First-principles data

Q: What does PBEsol give for ordered Mg0.8Cd0.2Te in R3m?
A: The elastic stiffness constant C13 is 25.98 GPa, the elastic stiffness constant C33 is 59.39 GPa, the elastic stiffness constant C44 is 10.46 GPa, the Poisson's ratio (Hill) is 0.354, the v_L (polycrystal) is 3.574 km/s and the polycrystalline transverse sound velocity is 1.698 km/s.

Task: estimate the mTASK result for the (110) face of beta-PbO2 (14.1 Å thin film).
Answer: conduction band minimum below the vacuum level 7.2 eV

Q: What does LDA give for Mo3NbTi4C4 in R3m?
A: The near-Fermi-level density of states (DOS, window half-width ≈ 0.4 eV) is 0.820 states/eV per atom.

Task: estimate the r2SCAN result for a neutral interstitial O atom in NiCo6Ir in P-6m2 (24-site supercell, all Δμ = 0 relative to the elemental phases).
Answer: energy of formation 0.2 eV

Task: estimate the r2SCAN result for Ge substituting for Cu in Cu2Al3 in P-3m1 (1 in 12).
Answer: near-Fermi-level density of states (DOS, window half-width ≈ 0.4 eV) 0.251 states/eV per atom

Q: What does r2SCAN give for AlAuCaSr in Amm2?
A: The near-Fermi-level density of states (DOS, window half-width ≈ 0.2 eV) is 0.793 states/eV per atom and the ⟨v_F⟩ is 4.417 10⁵ m/s.

Task: estimate the optPBE-vdW result for a S dopant on a Te site (site 3 of 3) in Zr2HfSe3Te3 in P3m1 (1 in every 12 substituted).
Answer: near-Fermi-level density of states (DOS, window half-width ≈ 0.4 eV) 0.238 states/eV per atom

Task: estimate the LDA result for the (11-20) face of wurtzite MnTe (8.9 Å thin film) (remark: not the ground state).
Answer: net magnetization 2.5 μB per atom

Task: estimate the PBEsol result for a Rb dopant on a Ba site (site 1 of 2) in 9R-RuBaO3 (16.7% Rb substitution).
Answer: near-Fermi-level density of states (DOS, window half-width ≈ 0.4 eV) 0.576 states/eV per atom

Task: estimate the HSE06 result for a neutral Te vacancy defect in SnGeSeTe in Pm (32-site supercell, all Δμ = 0 relative to the elemental phases) (remark: doubtful: it includes the strain energy of another functional's geometry).
Answer: energy of formation 1.6 eV

Task: estimate the rev-vdW-DF2 result for a sheet of hexagonal BN (N = 3 layers).
Answer: calculated direct band gap 4.653 eV
Experimentally, BN (hexagonal (h-BN), P63/mmc) has a smallest direct gap of 6.4 eV (film, 300 K, photocurrent spectroscopy).

Task: estimate the LDA result for NiCuIr2Ti12 in Fm-3.
Answer: calculated bandgap energy 0.0 eV